MACE-MPA-0 (machine-learned potential) gives lithium niobate (Cmcm) a volume of 15 Å³ per atom. In experiments on LiNbO3 (R3c), the volume is 10.62 Å³/atom (diffraction).
DFT-PBE gives titanium dioxide(B) (C2/m) a volume of 12 Å³ per atom. When TiO2 (P42/mnm) is measured, the volume is 10.41 Å³/atom (diffraction).
SevenNet-0 (machine-learned potential) gives yttrium tantalate (I41md) a volume of 14 Å³ per atom. In experiments on YTaO4 (P2/c), the volume is 12.22 Å³/atom (diffraction).
PBE+D3(BJ) gives TaMoS2Se2 (P3m1) (+3% biaxial strain in the (0001) plane) a volume of 20 Å³ per atom.
rigid-ion Morse (force field) gives CaZnO2 (P-4m2) (remark: doubtful: it relaxed to a cell whose proportions differ from the given one's by over 8%) a volume of 15 Å³ per atom.
DFT-PBE predicts that L12 Pt3Ag (Pm-3m) has a volume of 16 Å³ per atom. Measurements on it find a volume of 14.83 Å³/atom (diffraction).
PET-OMat-S (machine-learned potential) gives ordered Hf0.75Ti0.25O2 (Pmmm) a volume of 11 Å³ per atom.
DFT-PBE predicts that rock-salt yttrium antimonide has a volume of 30 Å³ per atom. In the lab, it shows a volume of 29.28 Å³/atom (diffraction).
MACE-MPA-0 (machine-learned potential) predicts that Ga3AlO6 (R3) (+1% biaxial strain in the (0001) plane) has a volume of 10 Å³ per atom.
DFT-PBEsol predicts that MgHg2PbS4 (P3m1) has a volume of 27 Å³ per atom.
DFT (LDA) gives LaAgPbSb (P4/nmm) a volume of 26 Å³ per atom.
DFT-PBEsol gives TaV2NbSi4 (Pmmm) (at 4 GPa) a volume of 14 Å³ per atom.
DFT-PBE gives ordered Ge0.25Si0.75 (R-3m) a volume of 21 Å³ per atom.
DFT-PBEsol predicts that ordered SnSe0.5Te0.5 (R-3m) has a volume of 29 Å³ per atom.
DFT-PBEsol predicts that LaAl2Ge2 (P-3m1) (-1.5% biaxial strain in the (0001) plane) has a volume of 22 Å³ per atom. Experimentally, unstrained LaAl2Ge2 (P-3m1) has a volume of 22.43 Å³/atom (diffraction).
DFT-PBE gives ordered Na0.5Li0.5Cl (P4/mmm) a volume of 20 Å³ per atom.